Computed values

| crystal | space group | case | observed | method | result |
|---|---|---|---|---|---|
| Cu2NiO3 | C2/c, #15 | - | - | r2SCAN | formation energy -0.85 eV/atom |
| CoCr3S6 | R3 | - | - | r2SCAN | formation energy -0.86 eV/atom |
| Lu5Au2Te2 | Cmce | - | volume 25.13 Å³/atom (293 K, diffraction) | r²SCAN+rVV10 | volume 25.1 Å³/atom |
| AgHgAuS2 | P21, #4 | spin polarization neglected | - | r2SCAN | volume 22.0 Å³/atom |
| RbK2HgF5 | C2/c | - | - | r²SCAN+rVV10 | density 4.80 g/cm³; cohesive energy 3.36 eV/atom |
| Hg2P2Se6 | C2/c, #15 | - | - | r²SCAN+rVV10 | formation energy -0.19 eV/atom |
| K2C2O4 | Pbam, #55 | element: K | - | PBEsol, harmonic | lowest optical phonon at Γ (negative if imaginary) by PBEsol 43 cm⁻¹; highest phonon at Γ without the LO shift by PBEsol 1641 cm⁻¹; lowest phonon among the waves that double the cell (negative if imaginary) by PBEsol 22 cm⁻¹; most imaginary phonon (negative, or 0 if there is none) by PBEsol 0 cm⁻¹; top of the phonon spectrum by PBEsol 1702 cm⁻¹; mean phonon frequency by PBEsol 490 cm⁻¹ |
| TiVMo2O6 | R3, #146 | - | - | r²SCAN+U+rVV10 | lead of parallel spins over the best other order -214 meV per magnetic atom |